DFT results

According to AM05, Va_Mn (q = 0) in tetragonal YMn2Al2C (space group P4/mmm, No. 123) (24-atom cell) has a density of states N(E) averaged over approximately E$_{F}$ ± 0.4 eV of 0.613 states/eV per atom, a near-E$_{F}$ spin polarization of -24.65 %, a net spin magnetization integrated over the cell of 7.56 μ_B and a maximum local spin moment of 1.876 μ_B.

At the DFT-PBEsol level, Cd substituting for In (10-fold site) in BaRh2In9 (space group P6/mmm) (1 in 18) shows a density of states N(E) averaged over approximately E$_{F}$ ± 0.4 eV of 0.278 states/eV per atom.

According to PET-MAD-S 1.6 (machine-learned potential), Nb4Pd8TlInGa2 (space group Fmmm) has a bulk modulus K of 134 GPa.

At the DFT (LDA) level, LaYAg$_{2}$ (space group Fm-3m) (remark: doubtful: it includes the strain energy of another functional's geometry) shows a formation enthalpy of -0.3 eV atom⁻¹.

At the DFT-PBEsol level, Ru substituting for In in beta-InSe (space group P63/mmc) (1 in 16) (remark: doubtful: the moment doesn't fit the electron count, so bands are partly filled on this k-mesh) shows a net spin magnetization integrated over the cell of 0.778 μ_B and a maximum local spin moment of 0.584 μ_B.

At the r²SCAN+rVV10 level, Cr substituting for Sn in IrSn2 (space group Fm-3m) (1 in 16) shows a density of states N(E) averaged over approximately E$_{F}$ ± 0.4 eV of 0.416 states/eV per atom, a near-E$_{F}$ spin polarization of 5.37 %, a net spin magnetization integrated over the cell of 2.576 μ_B and a maximum local spin moment of 3.366 μ_B.

At the HSE12 level, La$_{6}$In$_{2}$CO (space group Fm-3m) shows a density of states N(E) averaged over approximately E$_{F}$ ± 0.4 eV of 0.362 states/eV per atom.

According to LAK, ordered PbSe$_{0.5}$Te$_{0.5}$ (space group I4$_{1}$/amd) has a computed min. direct gap of 1.083 eV. Experimentally, PbSe0.5Te0.5 (alloy, Fm-3m) has a band gap of 0.3 eV (300 K, optical gap).

According to DFT-HSE06, a neutral gallium-site vacancy (next to 3 N and 1 P) in Ga$_{2}$Al$_{3}$N$_{2}$P$_{3}$ (space group P1) (30-atom supercell, referenced to the pure elements) (remark: doubtful: it includes the strain energy of another functional's geometry) has an energy of formation of 5.1 eV.

According to AM05, PtPdNi$_{2}$ (space group R-3m) has a density of states N(E) averaged over approximately E$_{F}$ ± 0.4 eV of 1.548 states/eV per atom, a near-E$_{F}$ spin polarization of -43.02 % and a maximum local spin moment of 0.710 μ_B.

At the DFT-r2SCAN level, substitutional zirconium on the hafnium site (site 2 of 2) in Hf$_{3}$TaRu$_{4}$ (space group P4/mmm) (substitution level 1/12) shows a density of states N(E) averaged over approximately E$_{F}$ ± 0.4 eV of 0.571 states/eV per atom.

At the r²SCAN+rVV10 level, substitutional tellurium on the molybdenum site (site 2 of 2) in Zn$_{3}$Mo$_{2}$O$_{9}$ (space group P2$_{1}$/m) (substitution level 1/4) (remark: doubtful: it includes the strain energy of another functional's geometry) shows a substitution energy of 5.1 eV.

At the mBEEF level, Sr substituting for Cd in Cu2CdSnTe4 (space group I-42m) (1 in 4) (remark: doubtful: it includes the strain energy of another functional's geometry) shows a substitution energy of -1.7 eV.

According to PET-MAD-S 1.6 (machine-learned potential), NbPdZn$_{2}$ (space group P4/mmm) has a polycrystalline shear modulus in the Voigt-Reuss-Hill approximation of 38.21 GPa, a Young's modulus (Voigt–Reuss–Hill average) of 104.9 GPa, a C11 of 196.7 GPa, a C12 of 87.07 GPa, a C13 of 128.8 GPa and a C33 of 151.4 GPa.

According to DFT-r2SCAN, BGe$_{5}$N$_{8}$ (space group P1) (dopants on nearby sites) has a unit-cell edge length a of 5.781 Å, a b of 8.003 Å, a c of 8.018 Å and a minimum B–B separation of 3.002 Å.

At the HISS level, TiPt$_{4}$Au$_{4}$ (space group Cm) shows a computed E$_{g}$ of 0.0 eV.

According to mBEEF, the (100) face of orthorhombic perovskite scandium aluminate (5.2 Å thick film) has a computed min. direct gap of 3.504 eV.

According to HISS, the (11-20) face of MgY$_{2}$GeO$_{6}$ (space group R-3) (8.1 Å thick film) has an electron affinity χ of 2.1 eV.

At the DFT-PBEsol level, the (100) face of Sr$_{2}$HfS$_{4}$ (space group Pbam) (10.9 Å thick film) shows a surface energy per unit area of 0.9 J m⁻².

At the DFT-PBEsol level, the (010) surface of BaAgBiSe3 (space group P21/m) (8.5 Å film) shows an electron affinity χ of 3.5 eV.

At the DFT-HSE06 level, substitutional arsenic on the oxygen site (4-fold site) in calcium orthostannate (space group Pbam) (substitution level 1/16) shows a unit-cell edge length a of 5.848 Å, a b of 10.09 Å, a c of 3.288 Å, an average bond length at the dopant site (4 nearest neighbors) of 2.659 Å and an atomic volume change ΔΩ/Ω$_{0}$ of 6.518 %.

According to HSE12s, L12 Fe3Pt (space group Pm-3m) has a maximum local spin moment of 3.361 μ_B. Experiment gives it an ordered moment of 2.7 μB (for Fe).

At the r²SCAN+rVV10 level, CaPb2Te3 (space group Immm) shows a formation enthalpy of -1.0 eV atom⁻¹.

According to DFT-PBEsol, the (110) face of FeRh$_{5}$Ga$_{4}$ (space group P4/mmm) (8.4 Å thick film) has a magnetization M of 0.4 μB/atom.